## SrPbCl4 in I41/amd
r2SCAN+rVV10 results
E_f: -2.18 eV/atom

## Ag3TaBr2Cl6 in C2/m, #12
r2SCAN+rVV10 results
E_f: -1.05 eV/atom

## CsHg5Cl11 in C2/m
r2SCAN+rVV10 results
E_f: -1.05 eV/atom

## Y4SnC2S in P-6m2, #187
DFT (r2SCAN) results
E_f: -1.09 eV/atom

## potassium bismuth protactinium sulfide K2Bi2PaS6 in C2/m, #12
r2SCAN+rVV10 results
E_f: -1.21 eV/atom

## HfPd intermetallic in Cmcm, #63
DFT (r2SCAN) results
E_f: -0.68 eV/atom
experiment: formation enthalpy -0.6986 eV/atom (high-temperature mixing calorimetry at 1400 K)

## Ti2Ni2IrPtAl2 in P-4m2, #115
DFT (r2SCAN) results
E_f: -0.85 eV/atom

## Ti6TaMo2 intermetallic in C2/m, #12
DFT (r2SCAN) results
E_f: -0.05 eV/atom

## BaPtBi2 in Cmcm
r2SCAN+rVV10 results
E_f: -0.76 eV/atom

## cerium magnesium germanide Ce5Mg8Ge8 in C2/m, #12
DFT (r2SCAN) results
E_f: -0.65 eV/atom

## YMg5Ni2 in Immm
DFT (r2SCAN) results
E_f: -0.09 eV/atom

## lithium barium antimonide LiBaSb in P63/mmc, #194
r2SCAN+rVV10 results
E_f: -1.15 eV/atom

## Ti2Rh5Ga intermetallic in Pbam, #55
DFT (r2SCAN) results
E_f: -0.84 eV/atom

## cobalt indium selenide CoIn2Se4 in I-4, #82
r2SCAN+rVV10 results
E_f: -0.57 eV/atom

## La3Cu2In7 intermetallic in Cmmm, #65
DFT (r2SCAN) results
E_f: -0.51 eV/atom

## Cu5Zn6 intermetallic in Immm, #71
DFT (r2SCAN) results
E_f: -0.08 eV/atom

## NaAm5Se8 in I-4
r2SCAN+rVV10 results
E_f: -1.80 eV/atom

## calcium palladium antimonide Ca3Pd4Sb4 in Immm, #71
DFT (r2SCAN) results
E_f: -0.91 eV/atom

## strontium yttrium palladium oxide SrY2PdO5 in P4/mbm, #127
DFT (r2SCAN) results
E_f: -2.94 eV/atom

## potassium iron plutonium oxide K2FePu3O12 in C2/m, #12
DFT (r2SCAN) results
E_f: -2.34 eV/atom

## Na2PuO3 in C2/c
r2SCAN+U results
E_f: -2.63 eV/atom

## rhodium indium germanide Rh3InGe2 in P63/mmc, #194
DFT (r2SCAN) results
E_f: -0.49 eV/atom

## LaY2In6 intermetallic in P6/mmm, #191
DFT (r2SCAN) results
E_f: -0.57 eV/atom

## TlNi(BO3)2 in R-3
r2SCAN+U results
E_f: -1.77 eV/atom